First-principles data

Measurements on HfO2 (P21/c) find a smallest direct gap of 5.61 eV (monoclinic, powder, 300 K, diffuse reflectance). Calculations on m-hafnium oxide with WC yield a calculated smallest direct gap of 3.965 eV.
With WC, we obtain for Al3 Cu1 Ni1 Pd1 Zr3 (P$\bar{6}$) (+0.75% biaxial strain parallel to (11$\bar{2}$0)) a calculated band gap of 0.00 eV.
Calculations on Bi2 Cu3 K1 Rb2 (R$\bar{3}$m) with PBEsol yield a transverse speed of sound in a polycrystal of 1.134 km/s and an elastic Debye temperature of 121.3 K.
With PBEsol, we obtain for aluminum phosphate (P6$_4$22) (+1% biaxial strain parallel to (0001)) (remark: doubtful) a hole mass (harmonic mean over directions) of 2.832 m_e.
Calculations on lithium monoboride (P6$_3$/mmc) with MACE-MPA-0 (machine-learned potential) (remark: without LO-TO splitting) yield a top optical phonon of 1175 cm⁻¹.
With PBEsol, we obtain for Zr2CrWTa4C8 (P-1) (+3% biaxial strain in the (001) plane) a net moment of 0.12 μB per atom.
Calculations on Ta5WV4 (P4/mmm) with PBEsol (remark: without LO-TO splitting) yield a top optical phonon of 243 cm⁻¹.
With r2SCAN, we obtain for Gd1 O1 Sn1 (P4/nmm) a density of states within about 0.2 eV of the Fermi level of 0.203 states/eV per atom, a spin polarisation near the Fermi level of 3.29 % and a largest spin moment on one atom of 6.850 μB.
Calculations on Ba1 Fe2 N4 O14 (C2/c) with PBEsol yield an energy of formation of -0.75 eV per atom.
Calculations on Ga4 In2 P1 Sb5 (Cm) with HSE06 yield a calculated band gap of 0.47 eV.
With rev-vdW-DF2, we obtain for Ge1 In1 S3 (C2/m) (at 1 gigapascals) (remark: doubtful) a hole mass (harmonic mean over directions) of 0.655 m_e.
With r2SCAN, we obtain for Ga2 In2 S3 Te1 (Pm) an energy of formation of -0.57 eV per atom.
Calculations on Au7 V5 (C2/m) with PET-OMat-S (machine-learned potential) yield an energy of formation of 0.01 eV per atom.
With PET-MAD-S 1.6 (machine-learned potential), we obtain for Sn4Ge2S3Te3 (P2/m) (remark: without LO-TO splitting) a top optical phonon of 193 cm⁻¹.
Calculations on ordered Sn$_{0.4375}$Ge$_{0.4375}$Si$_{0.125}$ (P3m1) with SevenNet-l3i5 (machine-learned potential) yield a volume of 28.3 Å³ per atom.
With MACE-MPA-0 (machine-learned potential), we obtain for Ge2 O8 Si1 Sn1 (Cmmm) (uniaxial strain ∥ [010]: -1.6%) a volume of 9.8 Å³ per atom.
Calculations on Hg7 Pt1 (Fm$\bar{3}$m) with r2SCAN yield a volume of 22.1 Å³ per atom.
Calculations on C1 Hf6 O2 (P$\bar{3}$1m) with HSE06 yield an elastic constant C33 of 318.8 GPa, an elastic constant C44 of 58.37 GPa, a Poisson's ratio (Hill average) of 0.311, a longitudinal speed of sound in a polycrystal of 4.626 km/s, a transverse speed of sound in a polycrystal of 2.423 km/s and an elastic Debye temperature of 322.8 K.
Experiment gives unstrained ZrO2 (monoclinic, P21/c) a smallest direct gap of 5.3 eV (electron energy loss spectroscopy). With evGW0@PBEsol, we obtain for orthorhombic-I zirconia (Pbca) (+1.6% biaxial strain parallel to (001)) a calculated smallest direct gap of 5.527 eV.
In the lab, unstrained Na2CrO4 (Cmcm) shows a volume of 13.84 Å³/atom (diffraction). Calculations on Na2CrO4 (R-3) (+0.5% biaxial strain in the (0001) plane) with LDA yield a volume of 14.1 Å³ per atom.
Calculations on As2 Hf1 Mn2 (I4/mmm) (+1% biaxial strain parallel to (110)) with r2SCAN yield a strain normal to the (110) plane of -1.164 %.
With PBEsol, we obtain for Ba5 Li1 Zn4 (P4/mmm) a lowest optical phonon at the zone centre (negative if imaginary) of 25.75 cm⁻¹.
Calculations on an atomically thin sheet of titanium disulfide (+1% in-plane biaxial strain) with PBEsol yield a lowest optical phonon at the zone centre (negative if imaginary) of 152.9 cm⁻¹.
Calculations on C4 Ti1 V5 (P4/m) with SevenNet-l3i5 (machine-learned potential) yield an energy of formation of -0.37 eV per atom.